The (10-11) surface of Mg2Sc2Pt3 [R-3m] (11.6 Å film) was studied in MS1, where its vacuum work function equals 2.93 eV.
Sc8Se3S4 [C2/m, No. 12] was studied in PBEsol, where its N(E) within ~0.4 eV of EF equals 0.506 states/eV per atom.
Pd at the Pb position (PdPb) (site 1 of 2) in lead(II,IV) oxide [Pbam, No. 55] (1 in 12) was studied in HSE06, where its substitution energy E_sub equals 1.64 eV.
P at the Te position (PTe) in La2AsTe [R3m, No. 160] (1 in 13) was studied in PBEsol, where its substitution energy E_sub equals 0.96 eV.
Within OFR2, a neutral Cu interstitial in BeHgZn2Te4 [I-4] (32-atom cell, from the pure elements) (remark: doubtful: it includes the strain energy of another functional's geometry) is found to have a defect formation enthalpy ΔHf of 1.93 eV.
Within HSE06, a (010)-oriented surface of double perovskite strontium yttrium tantalate (5.9 Å film) is found to have a surface energy σ of 1.08 J/m^2.
NaAcPb2Se3S [Imm2, No. 44] was studied in SevenNet-l3i5 (machine-learned potential), where its highest Gamma-point phonon wavenumber of the calculated cell equals 162.2 cm⁻¹ and its mixing energy relative to NaAcPb2S4 and NaAcPb2Se4 in the I-4m2 structure equals -0.908 meV per atom.
Within r²SCAN, the neutral He interstitial (He_{i}) in RbAgInCl6 [C2, No. 5] (27-atom cell, from the pure elements) is found to have a defect formation enthalpy ΔHf of 0.05 eV.
Within PBEsol, CuCd2InS4 [Fmm2, No. 42] is found to have a volume per atom of 22.7 Å³/atom.
Within PBEsol, a (010)-oriented surface of HfSnGe2O8 [Imm2, No. 44] (9.9 Å film) is found to have an E_vac − E_VBM of 7.05 eV.
A (010)-oriented surface of Zr3B4 [Immm, No. 71] (8.8 Å film) was studied in SOGGA, where its N(E) within ~0.2 eV of EF equals 0.506 states/eV per atom.
Se at the P position (SeP) (site 3 of 5) in In5GaP5Sb [Pmm2, No. 25] (1 in 20) was studied in HSE06, where its calculated max. energy gap near EF equals 0.493 eV and its calculated E_LUMO − E_HOMO equals 0.000 eV.
Within PBEsol, Fe3PtNi2 [P4/mmm, No. 123] is found to have a bulk modulus B of 220 GPa.
Mg4PdBi [C2/c] was studied in HSE06, where its N(E) within ~0.4 eV of EF equals 0.281 states/eV per atom.
A (110)-oriented surface of RhPdZnGa [F-43m, No. 216] (12.7 Å film) was studied in r²SCAN, where its surface energy σ equals 1.34 J/m^2.
Within LDA, As at the S position (AsS) (site 1 of 3) in Zn6S3SeTe2 [P1, No. 1] (1 in 6) is found to have a calculated max. energy gap near EF of 0.756 eV and a calculated E_LUMO − E_HOMO of 0.000 eV.
Ba2PtAs2 [C2/m] was studied in r²SCAN, where its calculated electronic band gap equals 0.00 eV.
A (110)-oriented surface of Mg4ZnSn3 [P4/mmm, No. 123] (6.8 Å film) was studied in HISS, where its N(E) within ~0.2 eV of EF equals 0.363 states/eV per atom.
Within MS1, a neutral Pd antisite on the Zn site (PdZn) in BaPdZnAl [R3m, No. 160] (32-atom cell, from the pure elements) (remark: doubtful: it includes the strain energy of another functional's geometry) is found to have a defect formation enthalpy ΔHf of -0.56 eV.
Within PBEsol, Al at the Co position (AlCo) (site 2 of 3) in La2Co3RuGe4 [C222, No. 21] (1 in 9) is found to have a N(E) within ~0.4 eV of EF of 0.656 states/eV per atom, a spin polarisation of the electronic states near the Fermi level of 2.12 % and a max. atomic spin moment ms of 0.582 μ_B.
Within PET-MAD-S 1.6+D3(BJ) (machine-learned potential), P at the Te position (PTe) (site 2 of 2) in ordered ZnS0.2Te0.8 [Cm, No. 8] (1 in 12) is found to have a substitution energy E_sub of 0.79 eV.
A neutral Si vacancy (site 7 of 7) in Si7Ge3Sn4 [P1] (28-atom cell) was studied in r²SCAN (remark: doubtful: the result may have an error that comes from the set-up or the analysis), where its average nearest-neighbor outward relaxation at the defect site equals -0.599 Å.
orthorhombic platinum silicide was studied in MACE-MPA-0 (machine-learned potential), where its formation energy from the elements equals -0.69 eV atom⁻¹. Experiment gives it a formation enthalpy of -120 kJ/mol, or -0.62 eV/atom (298.15 K).
Within r²SCAN, Zr at the vanadium position (Zr_{V}) in VFe4AlSi2 [R-3m, No. 166] (1 in 4) is found to have a length of lattice vector a of 3.953 Å, a c-axis length of 19.43 Å, an average distance from the dopant site to its 8 nearest neighbors of 2.488 Å and a change in average atomic volume of 2.591 %.